Computed values

[AM05] L12 Fe3Pt: total magnetic moment per atom = 2.14 μ_B/atom; vs expt.: saturation moment per atom 2.2 μB (Cu3Au (L1_2) type, ordered, extrapolated to 0 K, magnetization)
[DFT-PBEsol] Zn2CrTe3 in Imm2, #44, at 3 GPa: DOS within ~0.2 eV of EF = 0.378 states/eV per atom, spin polarisation near the Fermi level = 100 %, maximum atom-resolved spin moment = 4.119 μ_B
[HSE06@PBE] SnCdNa2Se4 in I-42m, #121: calculated minimum direct band gap = 2.441 eV
[GFN1-xTB (tight binding)] zinc blende SiGe, +0.75% biaxial strain in the (001) plane: E_strain = 0.916 meV/atom, mean in-plane stress (negative in compression) = 0.834 GPa
[DFT-PBEsol] B2 AlRu, -1.5% biaxial strain in the (001) plane: volume = 13.0 Å³ per atom; vs expt.: unstrained AlRu (Pm-3m): volume 13.39 Å³/atom (diffraction)
[REBO (force field)] MoS2, 2D slab, -1.6% uniaxial strain in its plane, at right angles to a shortest lattice vector: lowest zone-center optical phonon frequency (negative if imaginary) = 282.2 1/cm
[MACE-MPA-0 (machine-learned potential)] Ni3PdSi4 in R3, #146 (remark: without LO-TO splitting): highest-frequency Γ mode without LO–TO splitting = 348 1/cm
[rVV10] VTa2C3 in Immm, #71, +2.4% biaxial strain in the (100) plane: DOS within ~0.2 eV of EF = 0.456 states/eV per atom
[DFT-PBEsol] CoMnS in P42/mmc, #131: theoretical density = 6.147 g/cc, average nearest-neighbor distance = 2.361 Å
[GFN1-xTB (tight binding)] alpha-Si3N4 in P31c, +0.5% biaxial strain in the (0001) plane: calculated energy band gap = 5.01 eV; vs expt.: unstrained Si3N4 (P31c): optical gap 5.6 eV (powder, diffuse reflectance edge)
[GFN1-xTB (tight binding)] altaite (PbTe), +1% uniaxial strain along [001]: volume = 30.5 Å³ per atom; vs expt.: unstrained PbTe (Fm-3m): volume 33.60 Å³/atom (diffraction)
[r2SCAN+D3(BJ)-ATM] Nb4CN3 in P3m1, #156, P3m1 order with 25% unlike pairs: volume = 11.0 Å³ per atom
[DFT (r2SCAN)] MnSe in R-3m, #166, +1.5% biaxial strain in the (0001) plane: calculated energy band gap = 1.43 eV; vs expt.: unstrained MnSe (NaCl type, Fm-3m): band gap 2.5 eV
[MACE-MPA-0 (machine-learned potential)] ZnSnCuO3 in P4mm, #99 (remark: doubtful: it includes the strain energy of another functional's geometry): E_form = -1.03 eV/atom
[DFT-PBE] TaCu3Te4 in P-43m, #215: lowest zone-center optical phonon frequency (negative if imaginary) = 62.85 1/cm, mean clamped-ion dielectric constant = 8.926, direction-averaged n(0) = 2.988, birefringence (ne − no) = 0.000
[DFT-PBE] VWO4 in P2/m, #10, +1.5% uniaxial strain along [001]: total magnetic moment per atom = 0.00 μ_B/atom